Calculated properties

| crystal | space group | system | method | remark | result | measured |
|---|---|---|---|---|---|---|
| Ta2Mo2CN3 | P3m1 | neutral vacant molybdenum site (site 2 of 2), supercell of 32 atoms | SCAN | - | near-Fermi-level density of states (DOS, window half-width ≈ 0.4 eV) 0.360 states/eV per atom | - |
| ordered Sc0.25In0.5Al0.25N(010) slab | Cm | 3.4 Å slab | PET-OMAD-S+D3(BJ) (machine-learned potential) | - | E_surf 1.67 J m⁻² | - |
| RuNiGeSi | Pmn21 | - | r²SCAN | - | heat of formation -0.44 eV per atom | - |
| ordered Ta0.5Nb0.5STe | P-6m2 | neutral vacant tellurium site, supercell of 24 atoms | PBE+D3(BJ) | doubtful | near-Fermi-level density of states (DOS, window half-width ≈ 0.4 eV) 0.651 states/eV per atom | - |
| 3R-WS2 | R3m | sheet, 1 layer | r2SCAN+D3(BJ)-ATM | - | cleavage energy Ecl 0.32 J m⁻² | - |
| YGa2(11-20) slab | P6/mmm | 8.5 Å slab | PBE | - | work function Φ 4.28 eV | - |
| Ti2NbN3 | I4/mmm | neutral vacant nitrogen site (next to 4 Nb and 2 Ti), 30-site supercell, all Δμ = 0 relative to the elemental phases | PBEsol | - | ΔEf 2.13 eV | - |
| B19 Mg0.5Cd0.5 | - | - | PBE | doubtful | near-Fermi-level density of states (DOS, window half-width ≈ 0.4 eV) 0.300 states/eV per atom | - |
| TiMoSi2(010) slab | P-6m2 | 8.8 Å slab | PBE | doubtful: it includes the strain energy of another functional's geometry | E_surf 2.00 J m⁻² | - |
| In3GaSb3P | R3m | - | PET-MAD-S 1.6 (machine-learned potential) | - | longitudinal sound velocity vl (polycrystalline) 3.824 km/s; isotropic aggregate VS 2.079 km/s; θD^el 220.0 K | - |
| PbCdTe2 | R-3m | - | PBEsol | - | C13 38.56 GPa; C33 69.77 GPa; C44 26.56 GPa | - |
| ordered Hg0.8Zn0.2Te | Cm | neutral vacant mercury site (site 4 of 4), 30-site supercell, all Δμ = 0 relative to the elemental phases | PET-OMAD-S (machine-learned potential) | - | ΔEf 1.40 eV | - |
| Zn3Ti2Ge3 | C2/m | - | PBEsol | - | near-Fermi-level density of states (DOS, window half-width ≈ 0.4 eV) 0.397 states/eV per atom | - |
| Ca2PbO4(010) slab | Pbam | 5.0 Å slab | PBE | - | valence band maximum below the vacuum level 5.05 eV | - |
| YNiO3 | Pnma | - | SevenNet-0 (machine-learned potential) | - | average volume per atom 11.1 Å³/atom | - |
| ordered Ti0.5Hf0.5O2 | Pmma | - | PBE | - | cell length a 6.133 Å; unit cell dimension b 6.166 Å; unit cell dimension c 8.704 Å | - |
| Fe3Co4Ni | Amm2 | - | PET-OMat-S (machine-learned potential) | - | average volume per atom 10.7 Å³/atom | - |
| ScVTe10 | Amm2 | sheet, 2 layers | LDA | - | net magnetization 0.06 Bohr magnetons per atom | - |
| ordered Zr0.5Ti0.5Si(100) slab | Pmn21 | 3.7 Å slab | SevenNet-l3i5 (machine-learned potential) | - | E_surf 1.94 J m⁻² | - |
| rhombohedral graphite (C) | - | substitutional nitrogen impurity, N doping level: 6.25% | r²SCAN | - | calculated energy of the lowest unoccupied state relative to the highest occupied state 0.000 eV | - |
| Mg4H7F | Amm2 | silver incorporated on the magnesium sublattice (site 1 of 3), on 1 of 8 sublattice sites | PBEsol | - | cell length a 5.927 Å; unit cell dimension b 6.415 Å; unit cell dimension c 6.618 Å; average bond length at the dopant site (6 nearest neighbors) 1.926 Å; relative change in mean atomic volume 2.779 % | - |
| ordered Al0.5Ga0.5As(010) slab | Cm | 6.0 Å slab | AM05 | - | E_vac − E_CBM 4.31 eV | - |
| ordered MoS1.5Se0.5 | P-3m1 | - | GFN1-xTB (tight binding) | doubtful: it relaxed to a cell whose proportions differ from the given one's by over 8% | calculated largest energy gap near the Fermi level 0.807 eV; calculated energy of the lowest unoccupied state relative to the highest occupied state 0.807 eV | MoS1.5Se0.5 (alloy, P63/mmc): optical gap 1.79 eV (1 layer, photoluminescence) |
| NiGe | - | (001)-oriented slab, approximately 9 Å thick | PBE | - | work function Φ 4.46 eV | - |
| La3Si2 | P4/mbm | - | PBEsol | - | heat of formation -0.66 eV per atom | - |
| BaAlSiH | P3m1 | titanium incorporated on the aluminum sublattice, +0.5% biaxial strain in the (0001) plane (indexed on the ordered cell), 1 in 9 | PET-OMAD-S (machine-learned potential) | - | substitution energy 0.90 eV | - |
| Pt5S2Se8 | P-3m1 | neutral Pt-on-Se antisite (site 2 of 4), 45-atom cell | PBE+D3(BJ) | - | near-Fermi-level density of states (DOS, window half-width ≈ 0.4 eV) 0.222 states/eV per atom | - |
| ordered Mg0.5Cd0.5Se(110) slab | I-42d | 8.5 Å slab | PBEsol | - | valence band maximum below the vacuum level 6.06 eV | - |
| CdCl2-type CoCl2 | R-3m | sheet, 2 layers | rev-vdW-DF2 | - | average nearest-neighbor distance 2.415 Å; vertical height h between the lowest and highest atoms 8.453 Å; average layer-to-layer distance 5.762 Å | - |
| CaTi2S4 | P2/m | - | vdW-DF2 | - | near-Fermi-level density of states (DOS, window half-width ≈ 0.4 eV) 0.732 states/eV per atom | - |
| Sn2S3Se | Ima2 | neutral Sn interstitial, 24-atom cell, from the pure elements | PBEsol | doubtful: it includes the strain energy of another functional's geometry | ΔEf -0.19 eV | - |
| CeMg2Si2-type BaPd2As2 | - | - | TPSS | - | near-Fermi-level density of states (DOS, window half-width ≈ 0.4 eV) 0.554 states/eV per atom | - |